Calculated properties

Task: estimate the DFT (r2SCAN) result for monoclinic LiCo2Rh [C2/m].
Answer: total magnetic moment per atom 1.1 μ_B/atom

Task: estimate the DFT (r2SCAN) result for cubic Sm2Nb2O7 [Fd-3m] (remark: 4f moments left out; the magnetic order is undecided).
Answer: total magnetic moment per atom 0.0 μ_B/atom

Q: What does DFT (r2SCAN) give for monoclinic AuTaO4 [P21/c]?
A: The density is 9.95 g/cm^3, the energy above the lowest-energy combination of other phases is 136 meV per atom and the cohesive energy (E_coh) is 5.52 eV per atom.

Q: What does r2SCAN+rVV10 give for orthorhombic MnTaNb2S6 [C2221]?
A: The density is 5.55 g/cm^3, the energy above the lowest-energy combination of other phases is 33 meV per atom, the cohesive energy (E_coh) is 5.67 eV per atom and the N(E_F) is 0.35 per eV per atom.

Task: estimate the r2SCAN+U result for monoclinic Na2Cu3O4 [C2/m].
Answer: bulk modulus 102 GPa

Task: estimate the DFT (r2SCAN) result for the (111) surface of cubic TiCo2Be [Fm-3m] (non-spin-polarized).
Answer: surface energy per unit area 3.3 J/m²

Q: What does DFT (r2SCAN) give for orthorhombic WSi3 [Pmma]?
A: The ΔH_f is -0.1 eV per atom.

Q: What does r2SCAN+U give for orthorhombic SrFe2O5 [Cmmm]?
A: The density is 5.27 g/cm^3, the energy above the lowest-energy combination of other phases is 144 meV per atom and the N(E_F) is 0.28 per eV per atom.

Q: What does DFT (r2SCAN) give for K5In7 [P4/mmm]?
A: The density is 3.17 g/cm^3, the energy above the lowest-energy combination of other phases is 92 meV per atom, the cohesive energy (E_coh) is 1.93 eV per atom and the N(E_F) is 0.33 per eV per atom.

Q: What does DFT (r2SCAN) give for orthorhombic ZrSi3 [Cmcm]?
A: The ΔH_f is -0.4 eV per atom.

Q: What does r2SCAN+rVV10 give for BiPtAlSe4 [P21/m]?
A: The ΔH_f is -0.5 eV per atom.

Task: estimate the r2SCAN+rVV10 result for orthorhombic Zn3ZrS5 [Pmc21].
Answer: density 4.00 g/cm^3, energy above the lowest-energy combination of other phases 25 meV per atom and cohesive energy (E_coh) 4.16 eV per atom

Q: What does r2SCAN+rVV10 give for trigonal GaSnTaS5 [P3m1]?
A: The atomic volume is 21 Å^3/atom.

Task: estimate the spin-polarised G0W0@HSE06 (with PBEsol+U's spin-orbit coupling added) result for rhombohedral Fe2AlVO6 [R3].
Answer: CBM spin splitting (G0W0+SOC, HSE06 starting point) 0.27 eV, E_g (HSE06+G0W0+SOC) 2.66 eV and onset of unoccupied d states measured from E_C (G0W0+SOC, HSE06 starting point) 0.00 eV

Task: estimate the r2SCAN+rVV10 result for tetragonal CsVSe2 [I-42d].
Answer: maximum magnetic moment on an individual atom 1.82 μ_B, magnetisation μ_0M 0.18 T and E(lowest non-FM order) − E(FM) 30 meV per magnetic atom

Q: What does DFT (r2SCAN) give for hexagonal LiBeAl2Sb3 [P63]?
A: The density is 4.28 g/cm^3, the energy above the lowest-energy combination of other phases is 34 meV per atom and the cohesive energy (E_coh) is 3.15 eV per atom.

Task: estimate the DFT (r2SCAN) result for ZrTi3Cr2Mn3Fe3 [P3m1].
Answer: G 78 GPa and Young's modulus (Y) 191 GPa

As measured, MgSc2S4 (Fd-3m) has a band gap of 3.0 eV (powder, 300 K, optical).
Q: What does hybrid DFT (HSE06) give for monoclinic MgSc2S4 [C2/m]?
A: The calculated band gap E_g is 1.9 eV.

Q: What does r2SCAN+rVV10 give for YRhTiO5 [P21/c]?
A: The total magnetic moment per atom is 0.0 μ_B/atom.

Task: estimate the r2SCANh result for tetragonal Na4CrF6 [P4/mmm].
Answer: ΔH_f -2.6 eV per atom

Task: estimate the LDA against the same mixture relaxed again result for monoclinic Ag4PtSe3 [P21/c] (compare: mixture).
Answer: LDA energy relative to the mixture of competing phases 81 meV per atom

Task: estimate the DFT (r2SCAN) result for Mg3Ni3Rh8Ga2 [Pm-3m].
Answer: density 9.33 g/cm^3, energy above the lowest-energy combination of other phases 62 meV per atom, cohesive energy (E_coh) 4.64 eV per atom and N(E_F) 0.37 per eV per atom

Q: What does r2SCAN+U give for orthorhombic NiGaF5 [C2221]?
A: The total magnetic moment per atom is 0.0 μ_B/atom.

Q: What does DFT (r2SCAN) give for monoclinic CaYMgNbO6 [P21]?
A: The bulk modulus is 159 GPa.